Simulation summary

calcium diiodide (CaI₂) [Pnnm] / PBE0@PBE / calculated min. direct gap: 5.426 eV
rock-salt barium monosulfide, under biaxial strain of -1.5% in the (111) plane / DFT (PBEsol) / calculated min. direct gap: 2.063 eV; vs measured: unstrained BaS (NaCl type, Fm-3m): smallest direct gap = 3.94 eV (single crystal, 2 K, direct gap at X point)
boron nitride (BN) [P6̄m2], under biaxial strain of -2% in the (0001) plane / GW (G0W0 from PBE) / calculated min. direct gap: 6.344 eV; vs measured: BN (hexagonal (h-BN), P63/mmc): smallest direct gap = 6.45 eV (film, doped, 300 K, photocurrent excitation spectroscopy)
NiSi3P4 [I-42m] / MS2 / calculated min. direct gap: 0.686 eV
zinc-blende boron monophosphide [F4̄3m], +1.5% (110) biaxial strain, out-of-plane dimension fixed / GW (G0W0 from PBE) / calculated min. direct gap: 4.063 eV; vs measured: BP (F-43m): smallest direct gap = 4.25 eV (film, photo- and electroreflectance)
α-LiFeO2-type lithium indate, under biaxial strain of +1% in the (001) plane / WC / calculated min. direct gap: 2.462 eV
cuprite (red copper oxide), [001] axis strained by +1.5%, remaining dimensions unchanged / HSE03 / calculated min. direct gap: 1.770 eV; vs measured: unstrained Cu2O (Pn-3m): band gap = 2.17 eV (0 K, direct)
B1 strontium monotelluride / optB88-vdW / calculated min. direct gap: 2.831 eV; vs measured: smallest direct gap = 3.6 eV (optical spectroscopy)
hexagonal diamond elemental silicon, +1% uniaxial deformation along [112̄0] / PW91 / calculated min. direct gap: 1.001 eV; vs measured: unstrained Si (Fd-3m): smallest direct gap = 3.48 eV
KSnP [P6₃mc], using the KSnAs cell parameters / GW (G0W0 from PBE) / calculated min. direct gap: 0.950 eV
AlBN2 [Pm], +5.4% shear strain between [010] and [100] / DFT-LDA / calculated min. direct gap: 3.102 eV
YScAlN3 [P3m1] / DFT-LDA / calculated min. direct gap: 1.371 eV